Relaxed structures from a DFT study of interstitial Mn in MgAl2O4 (Fd-3m)

They can include metastable forms and reference structures, such as a clean host or a free molecule. Learned potentials proposed many of the starting structures, and made any amorphous part.

A periodic cell (Al52Mg26MnO104, atomic moments summing to 2.9 μB), relaxed in r2SCAN:
183
Lattice="12.1271 4.0424 0 4.0424 0 12.1271 0 -12.1271 4.0424" pbc="T T T"
Mg 9.07 0.978 1.002
O 1.893 -2.183 1.887
O 9.948 -2.122 1.939
O 4.118 0.099 1.906
O 12.214 0.071 1.885
Al 1.998 -4.117 1.982
Al 8.043 -2.022 2.031
Al 6.026 -0.004 2.037
Al 12.114 1.983 1.992
O 3.915 -4.207 2.093
O 6.134 -1.919 2.129
O 7.931 -0.114 2.133
O 10.205 2.096 2.102
Mg 7.079 -5.086 3.036
Mg 3.024 -1.066 3.007
Mg 11.108 -1.04 3.031
O 6.178 -8.209 3.923
O 3.917 -6.003 3.907
O 2.115 -4.216 3.89
O 7.925 -1.913 3.93
O 11.999 2.092 3.897
Al 8.089 -8.103 4.025
Al 2 -6.107 4.009
O 12.012 -5.953 3.975
O 10.169 -4.166 3.999
Al 4.036 -4.104 3.999
Al 6.025 -2.037 4.037
O 6.118 -0.11 3.951
Al 8.041 -0.005 4.04
Al 10.09 1.987 4.015
O 9.996 -7.998 4.141
Al 10.095 -6.075 4.057
O 5.947 -3.967 4.134
Al 12.086 -4.035 4.104
O 4.126 -2.215 4.108
O 1.881 0.049 4.116
O 9.969 0.084 4.131
O 8.191 1.891 4.13
O 4.143 -10.222 4.162
O 1.895 -7.988 4.181
O 8.187 -6.202 4.158
O 12.221 -2.123 4.186
Mg 1.013 -11.136 5.047
Mg 5.049 -7.096 5.044
Mg 9.037 -3.03 5.05
Mg 13.091 0.925 4.984
Mg 4.99 1.032 5.15
O 5.935 -10.221 5.949
O 8.19 -8.008 5.941
O 4.149 -4.002 5.916
O 5.928 -2.173 5.944
O 8.165 0.101 5.941
O 9.992 1.89 5.927
Al 10.095 -8.122 6.039
O 1.882 -6.189 5.978
O 9.987 -6.212 5.958
Al 6.061 -4.077 6.04
O 12.224 -3.926 6.004
Al 4.009 -2.129 6.013
Al 12.083 -2.003 6.038
Al 10.063 -0.01 6.039
Al 8.095 2.02 6.044
Al 14.092 3.859 6.008
Al 4.032 -10.118 6.062
O 12.011 -8.23 6.143
Al 2.006 -8.082 6.073
Al 8.081 -6.095 6.053
O 2.086 -2.066 6.138
O 10.16 -1.912 6.148
O 3.861 -0.289 6.064
O 2.105 -9.988 6.185
O 3.905 -8.192 6.186
O 6.175 -5.983 6.16
O 7.964 -4.178 6.17
O 11.967 -0.11 6.155
Mg 7.074 -9.121 7.066
Mg 3.027 -5.075 7.058
Mg 11.092 -5.086 7.065
Mg 7.036 -1.014 7.058
O 10.211 -8.227 7.943
O 11.908 -1.864 7.908
O 14.143 3.754 7.91
O 3.919 -10.012 7.954
Al 12.102 -8.126 8.041
O 7.981 -5.969 7.96
O 6.168 -4.177 7.956
O 3.905 -2.026 7.958
Al 10.032 -2.011 8.049
O 10.15 -0.108 7.958
Al 2.016 -10.174 8.053
O 2.12 -8.21 8.095
Al 4.085 -8.098 8.069
Al 6.072 -6.079 8.064
Al 8.07 -4.065 8.074
Al 4.036 -0.186 8.085
Al 12.053 -0.001 8.068
Al 14.099 1.914 8.062
O 5.972 -7.984 8.178
O 4.163 -6.175 8.168
O 12.228 -6.207 8.178
O 9.997 -3.935 8.184
O 8.155 -2.151 8.184
O 13.988 0.024 8.196
O 5.924 0.126 8.187
O 12.193 1.851 8.195
Mg 12.981 -2.923 8.932
Mg 9.123 -7.079 9.058
Mg 5.054 -3.092 9.101
Mg 9.073 1.009 9.111
O 12.208 -8.031 9.954
O 4.176 -7.939 9.955
O 5.976 -6.165 9.964
O 14.004 -6.228 9.955
O 8.188 -3.951 9.985
O 9.993 -2.149 9.972
O 4.136 0.123 9.973
O 12.209 0.059 9.99
O 14.024 1.854 9.982
Al 6.103 -8.087 10.099
Al 4.089 -6.063 10.087
Al 12.103 -6.127 10.092
Al 10.102 -4.046 10.086
Al 8.065 -2.044 10.103
Al 14.108 -0.05 10.095
Al 6.06 0.003 10.11
Al 12.12 2.003 10.101
O 6.226 -9.977 10.214
O 8.039 -8.202 10.169
O 10.238 -5.94 10.184
O 3.887 -4.201 10.193
O 12.139 -4.163 10.197
O 14.229 -2.06 10.198
O 6.151 -1.927 10.201
O 7.975 -0.146 10.217
O 10.218 2.119 10.213
Mg 14.443 -4.238 10.406
Mg 11.11 -9.138 11.106
Mg 7.088 -5.09 11.12
Mg 11.073 -1.023 11.128
Mg 15.144 3.012 11.09
Mn 3.263 -10.24 11.345
O 8.011 -9.993 12.007
O 6.332 -8.094 11.965
O 3.908 -5.983 12.002
O 12.01 -5.962 12.001
O 10.236 -4.143 11.981
O 7.965 -1.944 12.009
O 6.161 -0.151 12.023
O 14.225 -0.154 11.99
O 12.012 2.108 12.005
Al 8.151 -8.074 12.086
Al 10.13 -6.067 12.126
Al 4.026 -4.083 12.112
Al 6.05 -2.054 12.115
Al 8.066 -0.018 12.125
Al 10.098 2.01 12.123
Al 6.119 -10.042 12.154
O 10.035 -7.978 12.219
O 8.257 -6.164 12.215
O 5.932 -3.969 12.202
Al 12.111 -4.045 12.167
O 4.132 -2.172 12.207
Al 14.12 -2.017 12.182
O 9.969 0.103 12.242
O 13.992 -3.891 12.265
O 12.198 -2.125 12.251
O 4.422 -9.536 12.508
Mg 4.966 -7.274 13.051
Mg 13.23 -7.057 13.084
Mg 9.085 -3.063 13.129
O 8.229 -7.992 14.019
O 10.009 -6.184 14.028
O 6.038 -10.262 14.126
Al 10.132 -8.09 14.136
Al 8.069 -6.108 14.116
O 12.212 -3.935 14.057
Al 4.069 -10.045 14.205
O 12.047 -8.203 14.235
O 6.14 -6.03 14.209
Al 14.136 -4.044 14.19
O 14.257 -5.938 14.314
O 16.005 -4.055 14.416
Mg 7.099 -9.066 15.179

A periodic cell (Al52Mg26MnO104, atomic moments summing to 2.9 μB), relaxed in r2SCAN:
183
Lattice="12.1271 4.0424 0 4.0424 0 12.1271 0 -12.1271 4.0424" pbc="T T T"
Mg 9.094 1.004 1.016
Al 8.07 -2.01 1.848
O 1.895 -2.137 1.901
O 4.133 0.112 1.883
O 12.199 0.091 1.912
Al 1.991 -4.05 2.02
Al 6.048 0.013 2.036
Al 12.114 2.008 2.008
O 3.909 -4.141 2.135
O 10.21 2.149 2.122
O 6.182 -1.913 2.156
O 7.973 -0.123 2.156
Mg 3.034 -1.022 3.009
Mg 7.12 -4.947 3.069
Mg 11.011 -1.054 3.059
O 6.17 -8.184 3.941
O 3.896 -5.959 3.934
O 12.021 -5.961 3.907
O 2.099 -4.158 3.929
O 10.242 -4.185 3.889
Mn 8.852 -2.792 3.908
O 6.079 -0.015 3.893
O 12.019 2.134 3.912
Al 8.079 -8.078 4.043
Al 2.002 -6.063 4.032
Al 10.104 -6.087 3.985
Al 12.143 -4.044 3.985
Al 10.104 2.05 4.044
O 4.142 -10.217 4.136
O 8.198 -6.186 4.144
Al 4.005 -4.042 4.054
O 12.239 -2.139 4.144
Al 5.997 -1.988 4.115
Al 8.045 0.067 4.113
O 1.886 -7.996 4.161
O 10.013 -7.958 4.16
O 5.88 -3.928 4.179
O 4.103 -2.131 4.167
O 1.937 0.079 4.153
O 9.985 0.18 4.177
O 8.192 1.968 4.16
O 7.695 -1.63 4.617
Mg 1.024 -11.136 5.015
Mg 5.027 -7.068 5.04
Mg 13.125 1.021 5.044
Mg 5.025 1.039 5.083
O 5.943 -10.199 5.932
O 9.999 -6.052 5.941
O 12.105 -3.941 5.947
Mg 9.787 -3.731 5.869
Al 4.034 -10.108 6.044
O 8.216 -7.955 5.96
O 1.875 -6.206 5.962
O 4.074 -3.972 5.956
O 10.029 1.991 5.95
Al 2.002 -8.1 6.061
Al 10.117 -8.076 6.059
Al 8.033 -6.075 6.059
Al 6.011 -4.045 6.07
O 5.792 -2.178 6.063
Al 3.976 -2.051 6.093
Al 12.127 -1.973 6.065
Al 2.027 -0.014 6.074
Al 10.099 0.051 6.073
O 8.233 0.276 6.061
O 2.102 -10.003 6.168
O 3.911 -8.2 6.159
O 12.021 -8.176 6.163
O 6.144 -5.969 6.17
O 7.936 -4.191 6.218
O 2.099 -1.915 6.189
O 10.244 -1.876 6.223
O 3.917 -0.117 6.18
O 12.02 -0.081 6.182
Mg 7.146 -1.085 6.896
Mg 7.064 -9.086 7.059
Mg 2.985 -5.07 7.089
Mg 11.256 -5.205 7.186
O 3.926 -9.991 7.961
O 2.101 -8.215 7.958
O 10.237 -8.158 7.954
O 7.953 -5.98 7.979
O 6.136 -4.182 7.989
O 3.883 -1.914 8.003
O 12.032 -1.89 7.991
O 10.231 -0.075 8
Al 2.055 -10.141 8.092
Al 4.034 -8.086 8.068
Al 12.16 -8.128 8.088
Al 6.047 -6.08 8.077
Al 8.019 -4.059 8.096
O 10.002 -3.951 8.056
Al 10.11 -1.966 8.099
Al 4.067 -0.022 8.071
Al 12.129 0.023 8.096
Al 14.129 2.041 8.104
O 5.942 -7.979 8.184
O 12.307 -6.254 8.24
O 4.136 -6.184 8.177
O 8.197 -2.145 8.182
O 5.995 0.078 8.153
O 14.025 0.128 8.201
O 12.229 1.931 8.215
Mg 9.085 -7.085 9.088
Mg 5.042 -3.017 9.075
Mg 13.146 -3.029 9.085
Mg 9.081 1.036 9.089
O 4.149 -7.972 9.969
O 12.251 -8.004 10
O 5.948 -6.171 9.981
O 14.062 -6.197 9.995
O 8.21 -3.957 9.966
O 10.006 -2.166 9.964
O 4.179 0.09 9.982
O 12.232 0.126 10.003
O 14.023 1.927 10.013
Al 8.108 -10.035 10.133
Al 6.054 -8.075 10.107
Al 12.143 -6.11 10.11
Al 4.05 -6.048 10.075
O 12.008 -4.185 10.146
Al 10.105 -4.068 10.072
Al 8.085 -2.033 10.085
Al 6.091 -0.026 10.063
Al 14.148 0.022 10.099
Al 12.117 2.032 10.118
O 6.174 -9.966 10.219
O 7.967 -8.157 10.232
O 10.218 -5.96 10.181
O 3.928 -4.135 10.201
O 6.187 -1.935 10.206
O 14.267 -1.895 10.17
O 8 -0.128 10.206
O 10.208 2.149 10.222
Mg 3.086 -9.139 11.073
Mg 11.123 -9.066 11.149
Mg 7.066 -5.053 11.107
Mg 11.091 -0.998 11.076
Mg 15.168 3.034 11.11
O 7.984 -9.933 12.045
O 6.164 -8.178 12.018
O 14.254 -8.185 12.024
O 3.953 -5.95 11.959
O 12.012 -5.982 11.97
O 10.221 -4.15 11.979
Al 12.141 -4.075 12.038
Al 14.18 -2.034 12.042
O 7.988 -1.931 12.002
O 6.184 -0.131 11.99
O 14.249 -0.113 11.998
O 12.015 2.142 12.029
Al 6.089 -10.12 12.114
Al 8.072 -8.05 12.147
Al 10.105 -6.049 12.133
Al 4.032 -4.047 12.119
O 14.062 -3.961 12.103
O 12.239 -2.143 12.14
Al 6.066 -2.035 12.118
Al 8.089 -0.01 12.113
O 4.183 -10.239 12.226
O 8.196 -6.147 12.244
O 5.943 -3.94 12.233
O 4.148 -2.135 12.231
O 10 0.107 12.238
O 9.993 -7.943 12.254
Mg 5.044 -7.051 13.116
Mg 13.121 -7.073 13.126
Mg 9.104 -3.046 13.145
O 12.29 -4.034 13.877
O 14.132 -2.189 13.88
O 5.979 -10.237 14.025
Al 14.192 -4.091 13.98
Al 4.077 -10.138 14.125
O 8.196 -7.941 14.055
O 10.011 -6.127 14.058
O 3.953 -8.224 14.212
Al 10.107 -8.05 14.163
Al 8.089 -6.037 14.159
O 14.29 -5.977 14.213
O 12.017 -8.184 14.268
O 6.163 -5.956 14.253
Mg 7.073 -9.089 15.144
Al 10.098 -10.099 16.164

A periodic cell (Al24Mg12MnO48, charge +3, atomic moments summing to 3.9 μB), relaxed in r2SCAN with forces of up to 0.14 eV/Å left:
85
Lattice="-8.0847 -4.0424 4.0424 -4.0424 4.0424 8.0847 -4.0424 8.0847 -4.0424" pbc="T T T"
Al -4.054 6.065 -2.002
O -5.978 6.199 -1.863
O -10.012 3.965 -0.082
O -4.201 6.22 -0.074
Al -2.022 2.004 -0.03
Al -8.113 4.018 0.024
Al -6.057 6.016 0.025
O -6.114 8.046 -0.043
O -3.926 1.88 0.102
O -6.212 4.156 0.109
O -8.001 6.088 0.125
Mn -7.971 8.225 0.312
Mg -6.181 10.01 0.329
Mg -7.077 1 1
Mg -11.136 5.05 1.049
O -10.238 1.914 1.943
Al -4.067 2.041 1.945
O -7.996 4.161 1.908
O -6.201 5.94 1.914
Al -2.012 -0.024 1.96
O -3.935 0.09 1.966
O -2.129 1.901 1.983
Al -6.078 4.036 2.012
O -8.175 -0.129 2.133
O -5.941 2.115 2.129
O -4.164 3.913 2.116
Al -8.099 6.008 2.116
Al -10.098 8.098 2.089
O -12.282 3.953 2.195
O -10.022 6.185 2.172
O -8.193 7.942 2.182
Mg -5.151 -1.206 2.79
Mg -9.101 3.03 3.031
Mg -5.099 7.114 3.003
O -8.18 -1.899 3.932
O -10.027 -0.125 3.945
O -4.082 2.068 3.906
O -5.944 3.915 3.919
Al -8.182 0.004 3.982
Al -6.073 2.062 4.024
Al -4.072 4.092 4.009
O -8.204 6.181 3.975
O -10.016 7.98 3.951
O -7.926 1.871 4.082
Al -12.064 4.035 4.069
O -10.217 4.183 4.15
Al -10.099 6.08 4.073
Al -8.078 8.099 4.095
O -5.83 0.108 4.164
O -12.175 5.971 4.156
O -6.187 8.199 4.184
O -7.996 10.004 4.189
Mg -11.156 1.021 5.041
Mg -7.06 5.051 5.051
Mg -11.109 9.099 5.079
O -7.867 0.149 5.806
O -6.152 1.916 5.919
O -3.956 4.138 5.906
O -10.247 5.97 5.95
Al -8.052 2.05 6.02
O -12.013 4.167 5.95
O -7.997 8.204 5.992
O -9.968 2.101 6.13
O -8.193 3.924 6.147
Al -10.105 4.045 6.063
Al -12.112 6.08 6.142
Al -14.179 8.079 6.115
Al -6.091 8.086 6.061
O -14.03 6.201 6.224
O -5.955 6.174 6.168
O -12.256 8.019 6.213
Mg -8.95 -0.877 6.853
Mg -5.029 3.011 7.053
Mg -9.11 7.065 7.082
Al -10.121 1.996 8.006
O -8.198 2.095 7.953
O -9.986 3.913 7.966
Al -8.086 4.017 8.042
O -12.249 6.179 8.011
O -10.217 -0.049 8.14
O -12.025 1.901 8.118
Al -14.174 6.059 8.105
O -6.176 4.144 8.19
O -10.294 1.821 9.868
Al -12.169 2.002 10.058

A periodic cell (Al52Mg26MnO104, charge +3, atomic moments summing to 3.9 μB), relaxed in r2SCAN with forces of up to 0.11 eV/Å left:
183
Lattice="12.1271 4.0424 0 4.0424 0 12.1271 0 -12.1271 4.0424" pbc="T T T"
Mg 9.104 0.991 1.011
O 1.916 -2.134 1.923
O 9.998 -2.123 1.949
O 4.146 0.118 1.925
O 12.229 0.107 1.914
Al 2.019 -4.056 2.029
Al 8.082 -2.044 2.044
Al 6.072 -0.077 2.011
Al 12.135 2.017 2.026
O 3.928 -4.171 2.142
O 6.165 -1.95 2.131
O 7.979 -0.134 2.127
O 10.204 2.14 2.128
Mg 7.057 -5.055 3.046
Mg 3.039 -1.013 3.064
Mg 11.129 -1.011 3.056
O 3.926 -5.976 3.946
O 2.129 -4.173 3.941
O 10.237 -4.153 3.944
O 7.976 -1.948 3.941
O 6.195 -0.187 3.913
O 12.01 2.129 3.936
O 6.185 -8.206 3.963
Al 8.115 -8.059 4.012
Al 2.027 -6.075 4.049
Al 10.12 -6.053 4.046
O 12.039 -5.95 3.952
Al 8.108 -0.074 4.033
Al 10.105 2.021 4.018
O 10.024 -7.957 4.137
O 8.211 -6.15 4.141
Al 4.036 -4.064 4.052
Al 12.135 -4.046 4.061
Al 6.054 -2.049 4.06
O 9.974 0.133 4.131
O 8.044 1.904 4.149
O 4.176 -10.198 4.176
O 1.925 -7.994 4.193
O 5.942 -3.952 4.177
O 4.142 -2.148 4.177
O 12.251 -2.141 4.167
O 1.892 0.103 4.187
Mg 13.151 1.011 5.04
Mg 1.014 -11.119 5.07
Mg 5.038 -7.089 5.06
Mg 9.092 -3.061 5.056
O 8.262 -7.913 5.891
O 8.194 0.118 5.939
O 9.981 1.926 5.915
Al 4.023 -10.131 6.021
Al 10.14 -8.065 6.04
O 1.916 -6.192 5.998
O 10.017 -6.155 5.952
Al 8.109 -6.038 6.049
O 4.149 -3.959 5.976
O 12.247 -3.932 5.997
O 5.937 -2.147 5.974
Al 12.106 -2 6.039
Al 10.1 0.004 6.047
O 5.93 -10.22 6.144
Al 2.003 -8.079 6.082
Al 6.055 -4.061 6.078
Al 4.055 -2.064 6.059
O 10.191 -1.897 6.145
O 12.003 -0.084 6.147
Al 8.13 2.01 6.088
Al 14.086 3.988 6.096
O 2.154 -10.006 6.239
O 3.927 -8.239 6.24
O 12.025 -8.193 6.188
O 6.171 -5.996 6.2
O 7.964 -4.161 6.195
O 2.155 -1.912 6.177
O 3.896 0.02 6.214
Mg 7.203 -8.942 6.956
Mg 3.045 -5.066 7.097
Mg 11.101 -5.051 7.086
Mg 7.061 -1 7.053
O 11.942 -1.842 7.913
O 10.194 -8.203 7.969
O 7.972 -5.977 7.989
O 6.16 -4.184 7.999
O 3.943 -1.912 7.963
O 10.19 -0.078 7.952
Al 1.954 -10.154 8.085
O 2.129 -8.218 8.106
Al 4.043 -8.077 8.086
Al 12.104 -8.108 8.091
Al 6.085 -6.075 8.089
Al 8.077 -4.041 8.099
Al 10.057 -1.991 8.061
Al 4.045 -0.056 8.147
Al 12.099 0.029 8.065
Al 14.145 2.007 8.101
O 3.943 -10.031 8.194
O 5.956 -8.086 8.225
O 4.159 -6.231 8.249
O 12.217 -6.183 8.219
O 10.003 -3.917 8.21
O 8.174 -2.127 8.199
O 5.968 0.099 8.223
O 14.033 0.085 8.209
O 12.241 1.906 8.194
Mg 5.86 -10.524 8.327
Mg 12.996 -2.908 8.95
Mg 9.116 -7.067 9.11
Mg 5.063 -3.029 9.104
Mg 9.104 1.009 9.115
O 4.145 -8.179 10.038
O 12.217 -7.978 10.017
O 5.934 -6.223 10.015
O 14.042 -6.161 10.021
O 8.188 -3.929 10.002
O 10.003 -2.123 9.992
O 4.147 0.137 9.995
O 12.237 0.091 9.996
O 14.043 1.901 10.004
Al 12.076 -6.089 10.13
Al 4.063 -6.012 10.138
Al 10.094 -4.02 10.11
Al 8.076 -2.016 10.112
Al 6.072 -0.005 10.127
Al 14.13 0.007 10.108
Al 12.132 2.026 10.112
Mn 4.042 -10.218 10.226
O 6.166 -10.008 10.205
O 7.993 -8.206 10.223
Al 6.131 -8.071 10.158
O 10.222 -5.921 10.216
O 3.908 -4.167 10.203
O 12.158 -4.149 10.229
O 14.277 -2.091 10.22
O 6.164 -1.904 10.233
O 7.98 -0.098 10.235
O 10.228 2.131 10.226
Mg 14.351 -4.275 10.517
Mg 11.099 -9.116 11.128
Mg 7.076 -5.052 11.129
Mg 11.105 -1.004 11.14
Mg 15.165 3.034 11.12
O 7.99 -10.009 12.016
O 6.197 -8.22 12.025
O 14.248 -8.219 12.036
O 3.934 -5.96 12.012
O 12.005 -5.946 12.022
O 10.227 -4.139 12.001
O 7.982 -1.908 12.024
O 6.178 -0.096 12.03
O 14.25 -0.139 11.993
O 12.021 2.134 12.041
O 4.194 -10.248 12.106
Al 8.109 -8.083 12.148
Al 10.1 -6.062 12.144
Al 4.045 -4.037 12.143
Al 6.067 -2.022 12.144
Al 8.084 -0.009 12.133
Al 10.127 2.029 12.121
Al 6.13 -10.13 12.181
O 10.001 -7.976 12.237
O 8.196 -6.179 12.237
Al 12.097 -4.033 12.202
O 5.947 -3.936 12.236
O 4.149 -2.134 12.241
Al 14.136 -2.005 12.204
O 14.012 -3.906 12.309
O 12.226 -2.125 12.261
O 10.003 0.141 12.272
Mg 5.046 -7.099 13.134
Mg 13.153 -7.05 13.138
Mg 9.077 -3.055 13.141
O 5.937 -10.206 14.038
O 8.204 -7.989 14.044
O 9.991 -6.176 14.045
O 12.23 -3.939 14.072
Al 4.038 -10.089 14.188
Al 10.116 -8.081 14.155
Al 8.077 -6.074 14.158
Al 14.161 -4.047 14.17
O 3.95 -8.206 14.273
O 12.025 -8.191 14.258
O 6.168 -5.975 14.262
O 14.285 -5.952 14.263
Mg 7.073 -9.09 15.164

A periodic cell (Al52Mg26MnO104, charge +1, atomic moments summing to 3.8 μB), relaxed in r2SCAN:
183
Lattice="12.1271 4.0424 0 4.0424 0 12.1271 0 -12.1271 4.0424" pbc="T T T"
Mg 9.086 1.023 1.025
O 1.912 -2.123 1.922
O 10.001 -2.132 1.926
O 4.16 0.11 1.895
O 12.246 0.123 1.938
Al 2.022 -4.032 2.035
Al 8.089 -2.013 2.021
Al 6.073 0 2.004
Al 12.124 2.032 2.029
O 3.929 -4.152 2.132
O 6.181 -1.899 2.12
O 7.978 -0.101 2.129
O 10.21 2.135 2.135
Mg 7.071 -5.064 3.012
Mg 3.036 -0.996 3.015
Mg 11.111 -0.999 3.036
O 6.173 -8.218 3.918
O 12.011 -5.956 3.941
O 10.213 -4.157 3.944
O 7.983 -1.894 3.924
O 6.178 -0.092 3.918
O 12.005 2.141 3.934
Al 8.078 -8.1 4.029
Al 10.09 -6.077 4.028
Al 2.03 -6.047 4.046
O 3.932 -5.938 3.958
O 2.146 -4.144 3.96
Al 4.074 -4.008 3.999
Al 12.117 -4.049 4.043
Al 6.082 -1.997 4.02
Al 8.081 0.013 4.034
Al 10.094 2.033 4.043
O 4.156 -10.222 4.137
O 9.985 -7.99 4.139
O 8.174 -6.189 4.138
O 5.984 -3.91 4.117
O 4.174 -2.096 4.119
O 1.915 -7.958 4.161
O 12.249 -2.12 4.163
O 1.909 0.093 4.156
O 9.99 0.124 4.152
O 8.185 1.926 4.153
Mg 1.004 -11.13 5.047
Mg 5.067 -7.092 5.027
Mg 9.081 -3.027 5.039
Mg 5.059 1.005 5.048
Mg 13.126 1.03 5.041
O 5.957 -10.22 5.938
O 8.17 -7.988 5.94
O 9.953 -6.208 5.922
O 4.232 -3.847 5.872
O 5.985 -2.095 5.93
O 8.186 0.126 5.95
Al 4.055 -10.121 6.043
Al 2.043 -8.12 6.021
O 1.916 -6.165 6.039
Al 8.057 -6.08 6.045
Al 6.103 -4.007 6.024
O 12.233 -3.933 5.964
Al 4.075 -1.974 6.03
Al 12.087 -1.995 6.022
O 9.982 1.923 5.957
Al 10.088 -8.102 6.054
Al 10.086 0.018 6.054
Al 14.144 4.033 6.066
O 2.136 -10.013 6.165
O 3.948 -8.208 6.155
O 12.006 -8.188 6.175
O 6.14 -5.938 6.163
O 7.977 -4.159 6.165
O 2.149 -1.934 6.171
O 10.194 -1.901 6.167
O 3.928 -0.098 6.17
O 12.002 -0.089 6.16
Mg 3.168 -4.917 6.883
Mg 11.038 -5.128 7.018
Mg 7.059 -9.097 7.07
Mg 7.072 -0.986 7.075
O 2.17 -8.194 7.92
O 12.013 -1.871 7.921
O 3.935 -10.006 7.969
O 10.202 -8.185 7.971
O 7.956 -5.955 7.96
O 6.146 -4.148 7.951
O 3.938 -1.925 7.956
O 10.199 -0.105 7.975
Al 2.031 -10.149 8.083
Al 4.068 -8.117 8.072
Al 12.114 -8.095 8.084
Al 6.052 -6.044 8.068
Al 8.062 -4.045 8.081
Al 10.055 -2.01 8.082
Al 4.035 0.009 8.084
Al 12.094 0.028 8.075
Al 14.171 2.015 8.071
O 5.931 -7.943 8.175
O 12.231 -6.194 8.195
O 4.016 -6.148 8.188
O 9.965 -3.937 8.189
O 8.167 -2.131 8.194
O 14.065 -0.024 8.188
O 5.938 0.119 8.191
O 12.27 1.891 8.176
Mg 13.999 -2.167 8.476
Mn 12.383 -3.783 8.564
Mg 9.065 -7.085 9.09
Mg 5.062 -3.018 9.1
Mg 9.073 1.018 9.093
O 4.15 -7.954 9.984
O 12.231 -8.001 10.004
O 5.939 -6.153 9.971
O 14.019 -6.183 9.994
O 8.161 -3.939 9.996
O 9.98 -2.151 9.991
O 4.142 0.111 9.991
O 12.258 0.11 9.984
O 14.06 1.898 9.97
Al 8.069 -10.096 10.105
Al 6.052 -8.08 10.106
Al 8.069 -2.018 10.109
Al 6.055 0.005 10.104
Al 12.129 2.014 10.1
O 6.155 -9.984 10.206
O 7.947 -8.19 10.215
Al 12.091 -6.125 10.17
Al 4.082 -6.036 10.187
O 10.165 -5.998 10.246
Al 10.039 -4.076 10.169
O 6.167 -1.903 10.221
O 7.966 -0.11 10.206
Al 14.175 0.041 10.187
O 10.221 2.116 10.198
O 11.916 -4.25 10.346
O 3.966 -4.119 10.254
O 14.329 -1.841 10.297
Mg 3.001 -9.069 11.095
Mg 11.105 -9.104 11.131
Mg 7.06 -5.057 11.136
Mg 11.141 -1.042 11.092
Mg 15.166 3.026 11.118
O 7.95 -9.994 12.014
O 6.153 -8.187 12.014
O 14.258 -8.207 12.012
O 7.971 -1.909 12.014
O 6.174 -0.106 12.013
O 12.023 2.118 12.001
Al 6.04 -10.098 12.121
Al 8.064 -8.09 12.134
O 11.987 -6.001 12.07
O 3.96 -5.94 12.066
O 10.167 -4.179 12.069
Al 6.064 -2.014 12.135
Al 14.145 -2.026 12.148
O 14.273 -0.085 12.064
Al 8.09 -0.003 12.114
Al 10.112 2.002 12.11
O 4.13 -10.204 12.23
O 9.972 -7.996 12.248
Al 10.079 -6.085 12.155
Al 12.112 -4.056 12.166
Al 4.055 -4.027 12.165
O 10.006 0.099 12.215
O 8.166 -6.188 12.255
O 5.959 -3.924 12.258
O 14.035 -3.935 12.258
O 4.156 -2.12 12.254
O 12.238 -2.136 12.253
Mg 5.06 -7.08 13.169
Mg 13.149 -7.093 13.152
Mg 9.082 -3.014 13.152
O 5.938 -10.211 14.035
O 8.175 -7.986 14.049
Al 4.032 -10.105 14.146
Al 10.095 -8.103 14.146
O 9.974 -6.197 14.059
O 12.239 -3.931 14.054
O 12.017 -8.216 14.246
Al 8.075 -6.073 14.16
Al 14.146 -4.041 14.155
O 3.932 -8.195 14.276
O 14.255 -5.955 14.263
O 6.171 -5.947 14.28
Mg 7.062 -9.107 15.161
